Computed values

PET-OMAD-S (machine-learned potential) predicts that HfTi2VSi4 (Pmmm) has a formation energy of -0.50 eV per atom. DFT-LDA predicts that Ge₂VSbTe₅ (P3m1, No. 156) (remark: doubtful: it includes the strain energy of another functional's geometry) has a formation energy of -0.08 eV per atom. optB86b-vdW gives SnI₂ (R-3m, No. 166) (remark: doubtful: it includes the strain energy of another functional's geometry) a formation energy of -0.86 eV per atom. Experimentally, SnI2 (C2/m) has a formation enthalpy of -143.9 kJ/mol, or -0.4971 eV/atom (298.15 K). GGA-PBEsol predicts that K2TaSbO6 (P4/mmm) has a formation energy of -2.20 eV per atom. GGA-PBE gives PdNi2C2 (Cmcm) a formation energy of 0.46 eV per atom. rSCAN predicts that Zr₂Hf₄SiGeO₁₆ (P-4m2, No. 115) (remark: doubtful: it includes the strain energy of another functional's geometry) has a formation energy of -3.27 eV per atom. GGA-PBE predicts that Heusler SnMnNi₂ (Fm-3m, No. 225) has a formation energy of -0.18 eV per atom. Experimentally, it has a formation enthalpy of -118.8 kJ/mol (298 K, direct reaction calorimetry). DFT-LDA gives ZrO₂ (P4₂/nmc, No. 137) (remark: doubtful: it includes the strain energy of another functional's geometry) a formation energy of -3.79 eV per atom. Experiment gives ZrO2 (baddeleyite, P21/c) a formation enthalpy of -1100.6 kJ/mol, or -3.8022 eV/atom (298 K).